Calculated properties

Task: estimate the optB86b-vdW+U+SOC result for the lanthanum platinum silicide LaPt2Si2 in #139.
Answer: DOS within ~0.2 eV of E_F 0.604 states/eV per atom

Task: estimate the GGA-PBEsol result for SrCu2O3 in Cmmm (-3% uniaxial strain along [001]).
Answer: DOS within ~0.2 eV of E_F 0.314 states/eV per atom, E_strain 4.149 meV atom⁻¹ and stress along the uniaxial loading direction (positive for tension) -3.092 GPa

Task: estimate the HSE result for the Rh-Cu-Al compound RhCuAl4 in #12.
Answer: DOS within ~0.2 eV of E_F 0.224 states/eV per atom

Task: estimate the AM05 result for NiAs-type VS.
Answer: DOS within ~0.2 eV of E_F 0.713 states/eV per atom and average band velocity magnitude at E_F 3.799 10⁵ m/s

Task: estimate the OFR2 result for the yttrium cobalt silicide YCo2Si2 in #139 (at 10 gigapascals).
Answer: DOS within ~0.2 eV of E_F 0.482 states/eV per atom

Task: estimate the optB88-vdW result for the titanium tantalum chromium carbide Ti2Ta2Cr2C3 in #12 (cell parameters taken from Ti2Ta2Nb2C3).
Answer: DOS within ~0.2 eV of E_F 0.576 states/eV per atom

Task: estimate the r²SCAN result for the Zr-Ru-Ni compound Zr4RuNi in #123.
Answer: DOS within ~0.2 eV of E_F 0.874 states/eV per atom

Q: What does SCAN+rVV10 give for the gallium selenide GaSe in #225?
A: The DOS within ~0.2 eV of E_F is 0.406 states/eV per atom and the average band velocity magnitude at E_F is 9.883 10⁵ m/s.

Task: estimate the r²SCAN result for TiAlMo5 in Fmm2 (at 3 GPa).
Answer: DOS within ~0.2 eV of E_F 0.666 states/eV per atom

Q: What does r²SCAN give for RhPt5 in Cmmm (on the lattice of RhRu5)?
A: The DOS within ~0.2 eV of E_F is 1.534 states/eV per atom, the shear modulus (VRH average) is 121.7 GPa, the polycrystalline Young's modulus (Hill) is 335.4 GPa, the ν_H is 0.378, the polycrystalline longitudinal sound velocity is 5.307 km s⁻¹ and the transverse sound velocity v_t of the polycrystalline aggregate is 2.352 km s⁻¹.

Q: What does DFT-LDA give for the Mg-Co-Sn compound Mg2CoSn in #194?
A: The DOS within ~0.2 eV of E_F is 0.566 states/eV per atom.

Q: What does rev-vdW-DF2 give for Al3AsSeS2 in #8?
A: The DOS within ~0.2 eV of E_F is 0.398 states/eV per atom.

Q: What does MVS give for Ni2PdSn2 in P3m1 (+1.5% biaxial strain in the (0001) plane, other dimensions held)?
A: The DOS within ~0.2 eV of E_F is 0.453 states/eV per atom.

Q: What does r²SCAN give for Mg3Y3RhAgCu in #174 (remark: doubtful)?
A: The DOS within ~0.2 eV of E_F is 0.784 states/eV per atom.

Task: estimate the LAK result for the silver chloride AgCl4 in #12 (remark: doubtful).
Answer: DOS within ~0.2 eV of E_F 0.609 states/eV per atom

Experimentally, Co (cubic close-packed (fcc), nanocrystalline, Fm-3m) has an ordered moment of 1.8 μB (film, 21.6 nm, for Co, 300 K, SQUID magnetometry).
Task: estimate the WC result for fcc Co (-2% [001] uniaxial strain).
Answer: DOS within ~0.2 eV of E_F 1.138 states/eV per atom, average band velocity magnitude at E_F 3.749 10⁵ m/s, spin polarization near the Fermi level -73.41 % and maximum spin magnetic moment on a single atom 1.680 Bohr magnetons